Calculated properties

Compound	Symmetry	Theory	Remark	Result	measured
Ba₃Ge₂B₆O₁₆	P-1	HSE	-	theoretical direct band gap 6.43 eV	-
Hf(SO₄)₂	Pnma	HSE	-	theoretical direct band gap 6.25 eV	-
La₂MoO₆	I-42m	HSE	-	theoretical direct band gap 5.31 eV; theoretical electronic band gap E_g with SOC included 5.17 eV; calculated density 5.26 g/cm³; formation energy ΔE_cp relative to the most competing phases 63 meV atom⁻¹	band gap 3.65 eV (powder, absorption edge from reflection spectrum)
LiNbO₂	P6₃/mmc	HSE	-	theoretical direct band gap 2.41 eV; theoretical electronic band gap E_g with SOC included 2.34 eV	-
Cu₃TaSe₃S	R3m	HSE	-	theoretical direct band gap 3.18 eV; theoretical electronic band gap E_g with SOC included 2.53 eV; calculated density 5.73 g/cm³; formation energy ΔE_cp relative to the most competing phases -1 meV atom⁻¹	-
GdGaO3	Pnma	HSE	-	theoretical direct band gap 5.73 eV; theoretical electronic band gap E_g with SOC included 5.71 eV	-
RuTeSe	P2₁3	HSE	-	theoretical direct band gap 1.33 eV	-
TbBr	R-3m	optB86b-vdW	4f levels left out	theoretical direct band gap 0.54 eV	-
K2NiF4-type Ca₂SiO₄	-	r2SCAN0	-	theoretical direct band gap 8.10 eV; calculated density 3.93 g/cm³; formation energy ΔE_cp relative to the most competing phases 153 meV atom⁻¹	Ca2SiO4 (form I, monoclinic, P21/c): density 3.27 g/cm³
orthorhombic CrVO₄	-	HSE	-	theoretical direct band gap 3.98 eV	-
Tl₂GeTe₅	P4/mbm	HSE	-	theoretical direct band gap 0.19 eV	band gap 0.17 eV (Seebeck curve shape)
BaLaCuTe₃	Pnma	HSE	-	theoretical direct band gap 1.41 eV	-
MgAs₂O₆	P-31m	HSE	-	theoretical direct band gap 5.41 eV	-
Cd₄BeTe₅	I-4	B3LYP	-	theoretical direct band gap 1.95 eV; theoretical electronic band gap E_g with SOC included 1.64 eV; calculated density 5.39 g/cm³; formation energy ΔE_cp relative to the most competing phases 21 meV atom⁻¹	-
LaAuO	P4/nmm	HSE	-	theoretical direct band gap 0.89 eV; theoretical electronic band gap E_g with SOC included 0.35 eV	-
TaSbO₅	C2/c	HSE	-	theoretical direct band gap 4.82 eV	-